Calculated properties

According to r2SCAN meta-GGA, Sc$_2$ZrFe$_3$Ge$_3$ (space group No. 62) has a mean atomic volume of 16.3 Å^3/atom.

According to r2SCAN meta-GGA, silver aluminum sulfide (AgAlS$_2$) (space group No. 156) has a mean atomic volume of 18.3 Å^3/atom. Experiment gives it a volume of 18.14 Å³/atom (diffraction).

At the r2SCAN meta-GGA level, In$_2$WN$_4$ (space group No. 82) shows a calculated band gap of 1.61 eV.

According to r2SCAN meta-GGA, BaCu$_3$O$_4$ (space group No. 123) (remark: the magnetic order is undecided) has a maximum magnetic moment on an individual atom of 0.57 Bohr magnetons, a net magnetization of 0.00 T and an energetic preference for ferromagnetism over the lowest-lying alternative ordering of -32 meV per magnetic atom.

According to DFT (PBEsol), LaFeSiH (space group No. 129) has a G of 57 GPa and a tensile modulus of 142 GPa.

At the r2SCAN meta-GGA level, Ba$_3$Ni$_3$As$_4$ (space group No. 12) shows a D$_{calc}$ of 5.97 g/cm3, a signed distance to the hull of all other phases (positive above) of 20 meV per atom, an atomisation energy per atom of 4.04 eV per atom and a density of states at the Fermi level of 0.40 per eV per atom.

At the r2SCAN meta-GGA level, Ca3HfO5 (space group C2/m) shows a ΔH$_f$ of -3.35 eV per atom.

According to PBEsol against the same mixture relaxed again, Cs2KLi2I5 (space group Pnma) (compare: mixture) has a ΔE vs. competing-phase mixture (PBEsol) of 25 meV per atom.